Computed values

F$_{3}$Fe$_{2}$O in Amm2 was studied in r²SCAN (remark: doubtful), where its electronic density of states near the Fermi level (within about 0.4 eV) equals 0.463 states/eV per atom and its near-E$_{F}$ spin polarization equals -99.98 %. GaSTeTl in Pm was studied in PET-OMat-S (machine-learned potential) (remark: doubtful: it relaxed to a cell whose proportions differ from the given one's by over 8%), where its shear modulus (VRH average) equals 7.26 GPa, its isotropic Young's modulus in the Voigt–Reuss–Hill (VRH) scheme equals 18.57 GPa, its Voigt-Reuss-Hill Poisson ratio ν$_{VRH}$ equals 0.279, its longitudinal acoustic velocity (polycrystalline average) equals 2.005 km/s, its shear sound speed (polycrystalline) equals 1.110 km/s and its θ$_{D}$ from elastic constants equals 117.8 K. W2SeTe3 in P3m1 was studied in rev-vdW-DF2, where its atomic volume equals 25 Å3/atom. Within PBEsol, ordered Hf$_{0.5}$Zr$_{0.5}$O$_{2}$ in I4$_{1}$/a (+3% biaxial strain in the (001) plane) (remark: without LO-TO splitting) is found to have a highest phonon wavenumber at q = 0 (without LO–TO splitting) of 652 1/cm. inverse perovskite Ba$_{3}$OPb in Pm$\bar{3}$m was studied in CHGNet 0.3.0 (machine-learned potential), where its bulk elastic modulus equals 33 GPa. Within PBEsol, MnPd$_{9}$Pt$_{2}$ in P$\bar{3}$m1 is found to have a maximum spin magnetic moment on a single atom of 3.928 μB. ordered K$_{0.5}$Li$_{0.5}$S in P3m1 was studied in PBEsol, where its ΔH$_{f}$ equals -0.8 eV atom⁻¹. layered hexagonal NSc (-2% uniaxial strain along [0001]) was studied in revPBE+D3(BJ)-ATM, where its E(ε) − E(0) equals 5.999 meV atom⁻¹ and its σ (uniaxial, tension positive) equals -7.552 GPa. Within PBE+D3(BJ), BiSbO4 in P21/c (-4.5% biaxial strain in the (001) plane) is found to have a conduction-band effective mass of 0.43 m₀. Within CHGNet 0.3.0 (machine-learned potential), Ba2WReO6 in Fm-3m is found to have a min. optical phonon freq. at Γ (imag. as negative) of -88.73 1/cm. GaH$_{2}$LaTe$_{2}$ in Pmm2 was studied in PBEsol, where its atomic volume equals 20 Å3/atom. Within vdW-DF2, ordered Sn$_{0.25}$Si$_{0.75}$ in P$\bar{4}$m2 is found to have an atomic volume of 26 Å3/atom. Within PBE+U, Ca$_{2}$CdCo$_{3}$O$_{6}$ in Fmmm is found to have a maximum spin magnetic moment on a single atom of 2.630 μB. beta-NaFeO2-type InLiSe$_{2}$ was studied in WC, where its conduction-band effective mass equals 0.21 m₀. Within GW (G₀W₀@PBE), stishovite (O$_{2}$Si) in P4$_{2}$/mnm is found to have a calculated energy band gap of 7.8 eV. In the lab, it shows an optical gap of 8.75 eV (single crystal, 290 K, optical absorption threshold). Within TPSS, Mg14AgSb in P-6m2 is found to have an electronic density of states near the Fermi level (within about 0.4 eV) of 0.382 states/eV per atom. MoN$_{2}$Nb in P$\bar{3}$m1 (-3% uniaxial strain along [0001], other dimensions held) was studied in PET-OMAD-S (machine-learned potential), where its E(ε) − E(0) equals 21.89 meV atom⁻¹ and its σ (uniaxial, tension positive) equals -23.40 GPa. Within PBEsol, O$_{4}$RuW in P$\bar{4}$2$_{1}$m (+3% biaxial strain in the (001) plane) is found to have a (001) out-of-plane strain of -2.785 %. Within SevenNet-l3i5 (machine-learned potential), Fe$_{7}$Ru in Im$\bar{3}$m is found to have a ΔH$_{f}$ of 0.0 eV atom⁻¹. BaBi$_{2}$Ca$_{2}$ in P$\bar{3}$m1 was studied in HSE06@PBE, where its calculated energy band gap equals 1.6 eV. A sheet of WMoO6 (-2.4% uniaxial strain along a shortest lattice vector) was studied in PBEsol, where its calculated E$_{g}$ (direct) equals 2.392 eV. MgMn$_{7}$O$_{8}$ in Cm was studied in PBE+U, where its ΔH$_{f}$ equals -2.1 eV atom⁻¹. Fe$_{6}$GaSn in P$\bar{6}$m2 (no spin) was studied in r²SCAN (remark: doubtful: it includes the strain energy of another functional's geometry), where its total energy with respect to the ferromagnetically initialised solution equals 964.5 meV per Fe atom. Within PET-OMAD-S (machine-learned potential), CNTaZr in P3m1 (-1.5% biaxial strain in the (0001) plane, other dimensions held) is found to have an E(ε) − E(0) of 11.09 meV atom⁻¹ and an average in-plane stress (σ$_{xx}$ + σ$_{yy}$)/2 (tensile > 0) of -10.78 GPa.